Compound	Space group	System	Theory	Remark	Result	experiment
MgPb$_{2}$Se$_{2}$Te	#44	+1.5% (010) biaxial strain	PBE0@PBE	-	theoretical VBM–CBM gap 1.74 eV	-
HfCoGa$_{5}$	#123	-	DFT-PBEsol	-	DOS near E$_{F}$ (about ±0.2 eV) 0.372 states/eV per atom	-
WVS4	-	atomically thin sheet	revPBE	-	DOS near E$_{F}$ (about ±0.2 eV) 0.501 states/eV per atom	-
SrCeO3	P3m1	-	DFT (r2SCAN)	-	minimum optical phonon frequency ω$_{min}$ at the Γ point (imaginary modes negative) 113.4 1/cm	-
rock-salt AgBr	Fm-3m	-	WC	-	theoretical minimum vertical band gap 2.538 eV	AgBr (phase not stated): smallest direct gap = 4.44 eV (4.2 K, exciton peak plus binding energy, optical absorption)
InGaN2	P3m1	-	DFT (LDA)	-	minimum optical phonon frequency ω$_{min}$ at the Γ point (imaginary modes negative) 107.7 1/cm	-
In$_{2}$AlP$_{2}$As	#44	-	DFT (r2SCAN)	-	atomic volume 24.6 Å³ per atom	-
Cd$_{3}$SSe$_{2}$	#156	-	SevenNet-0 (machine-learned potential)	-	enthalpy of formation -0.63 eV per atom	-
CaMgZr$_{2}$P$_{4}$	#123	-	DFT-PBE	-	enthalpy of formation -1.02 eV per atom	-
SrF2	Pnma	+2.4% shear strain between [001] and [010]	DFT-PBE	-	static dielectric constant ε$_{0}$ 11.3	unstrained SrF2 (Fm-3m): static permittivity = 6.5 (300 K, at 500 Hz-100 GHz)
Ca$_{2}$SbPO$_{6}$	#225	at 12 GPa	DFT-PBEsol	-	theoretical VBM–CBM gap 1.98 eV	-
ordered Hf$_{0.25}$Ti$_{0.75}$O$_{2}$	#156	-	DFT-PBEsol	-	theoretical minimum vertical band gap 3.248 eV	-
HfSn3S5Se3	Pm	on the lattice of TiSn3S5Se3	PBE+D3(BJ)	-	average nearest-neighbor distance 2.591 Å; ⟨d$_{NN}$⟩ (Hf site, 6-fold coordination) 2.569 Å	-
Ge$_{6}$SiO$_{8}$	#186	-	DFT-PBEsol	doubtful	hole effective mass (harmonic mean over directions) 3.157 m₀	-
caesium oxide (Cs$_{2}$O)	#166	-	DFT-PBE	doubtful	static dielectric constant ε$_{0}$ 12.1	-
rhombohedral chromium(III) chloride	-	-	LDA+U	-	magnetization M 0.00 Bohr magnetons per atom	saturation moment per atom = 0.72 μB (in a saturating field, magnetometry)